* Pt2Ni6GeSi3 (Pm, no. 6), point defect Ga_Si (site 1 of 3), 1/6 substitution: PBEsol substitutional energy 0.18 eV
* Zn6TeS2Se3 (C2): PBEsol D_calc 5.134 g/cm3, ⟨dNN⟩ 2.381 Å, lattice parameter along the a axis 12.55 Å, b 5.610 Å, c lattice constant 7.948 Å, β angle of the conventional unit cell 108.4 degrees
* CrB-type YSi: PBE density of states within about 0.2 eV of the Fermi energy 0.535 states/eV per atom, mean magnitude of the group velocity on the Fermi surface 4.317 10⁵ m/s
* beta-InSe (P63/mmc), sheet, 3 layers: revPBE+D3 IP 5.45 eV
* TiNiGeV (Pmn21), (100) surface, 6.3 Å film: optB86b-vdW (remark: doubtful: it includes the strain energy of another functional's geometry) γ_surf 2.02 J m⁻²
* Cd4HgSe5 (Imm2, no. 44): PBEsol average volume per atom 28.4 Å^3/atom
* Ti3IrSi4 (Pmc2_1, no. 26), point defect V_Si× (site 1 of 4), 32-atom supercell: PBE average outward relaxation of the first-neighbor shell around the defect -0.012 Å, maximum atomic displacement in the host lattice 0.192 Å
* scheelite CaWO4: PET-OMat-S (machine-learned potential) average volume per atom 13.6 Å^3/atom; vs experiment: volume = 13.03 Å³/atom (diffraction)
* In2O3 (Pbcn, no. 60), (010) facet, 5.6 Å thick: HSE06@PBE conduction band minimum below the vacuum level 5.70 eV; vs experiment: In2O3 (Ia-3): electron affinity = 4.5 eV
* Pd4S (P-42_1c, no. 114), (100) facet, 7.7 Å thick: PBEsol ⟨dNN⟩ 2.268 Å, film thickness measured between the outermost atomic centers 6.654 Å, minimum atomic pair distance r_min 2.222 Å
* IrNiSi4 (R-3m, no. 166): r2SCAN density of states within about 0.4 eV of the Fermi energy 0.205 states/eV per atom
* α-LiIO3, point defect V_Li×, 30-atom supercell, elemental reference states: BLYP (remark: doubtful: it includes the strain energy of another functional's geometry) formation energy E_f 5.07 eV